First-principles data

formula  space group  case  method  remark  result  observed
PbSTe  P63mc, No. 186  on the lattice of SnSTe  r2SCAN+rVV10  -  near-Fermi-level density of states (DOS, window half-width ≈ 0.2 eV) 0.810 states/eV per atom  -
MnP-type nickel germanide  -  +1.6% biaxial strain in the (010) plane, other dimensions held  DFT-PBEsol  -  softest optical mode frequency at q = 0 (negative if unstable) 102.3 cm⁻¹  -
ScSnIO6  P312, No. 149  +2.4% biaxial strain in the (0001) plane, other dimensions held  DFT-PBEsol  without LO-TO splitting  ω_max(Γ) 602 cm⁻¹  -
ScTiP2  R-3m  -  DFT-HSE06  -  near-Fermi-level density of states (DOS, window half-width ≈ 0.2 eV) 0.421 states/eV per atom; average electron speed at the Fermi level 5.417 10⁵ m/s  -
chalcopyrite CdGeAs2  I-42d  -1.5% uniaxial strain along [110]  B1WC  -  calculated lowest direct bandgap 0.500 eV  unstrained CdGeAs2 (I-42d): band gap = 0.57 eV
In2PSb  P3m1, No. 156  -  DFT-r2SCAN  -  softest optical mode frequency at q = 0 (negative if unstable) 29.13 cm⁻¹  -
ScTlSSe  P-6m2, No. 187  -  DFT-PBEsol  doubtful  average ε_∞ 10.11; mean long-wavelength refractive index 3.179  -
TiAu  P4/mmm  -  DFT-r2SCAN  -  ρλ figure of merit for basal-plane transport 5.070 10⁻¹⁶ Ω m²; c-axis resistivity scaling figure of merit (ρ_0λ) 7.837 10⁻¹⁶ Ω m²  -
K2Na2Cu4Te3Se  Cm  -  DFT-PBEsol  -  bulk modulus 36 GPa  -
1T-hafnium diselenide  P-3m1, No. 164  -  rVV10  -  softest optical mode frequency at q = 0 (negative if unstable) 84.67 cm⁻¹; lattice thermal conductivity at 300 K, averaged over x, y and z 5.906 W/m-K; lattice thermal conductivity perpendicular to the c axis at 300 K 7.990 W/m-K; average lattice thermal conductivity of the isotopically pure crystal at 300 K 5.949 W/m-K  -
Ag2ZnGeTe4  I-4  -  DFT-r2SCAN  doubtful  c-axis lattice thermal conductivity at 300 K 1.555 W/m-K  -
Ti3VC2N2  Cmmm, No. 65  -  GFN1-xTB (tight binding)  -  G_VRH 128.4 GPa; Young's modulus (Voigt–Reuss–Hill average) 329.0 GPa; Hill-averaged Poisson ratio 0.281; polycrystalline longitudinal elastic wave velocity v_l 8.559 km s⁻¹; S-wave velocity of the polycrystalline material 4.724 km s⁻¹; Debye temperature Θ_D from the average sound velocity 756.5 K  -
half-Heusler TiIrAs  -  -  SCAN+rVV10  -  harmonic mean of the directional hole effective masses 0.372 m0  -
Cs4TlCl5  I4, No. 79  -2.4% uniaxial strain along [100]  DFT-PBEsol  -  calculated lowest direct bandgap 4.171 eV  -
Na2Au2SnPbO4  C2, No. 5  on the lattice of Ag2Au2SnPbO4  SevenNet-l3i5 (machine-learned potential)  -  softest optical mode frequency at q = 0 (negative if unstable) -41.58 cm⁻¹  -
A7 antimony  -  +3% biaxial strain in the (10-10) plane  PET-OMAD-S (machine-learned potential)  without LO-TO splitting  ω_max(Γ) 141 cm⁻¹  unstrained Sb (R-3m): highest zone-centre phonon = 150.8 cm⁻¹ (single crystal, 290 K, femtosecond pump-probe reflectivity)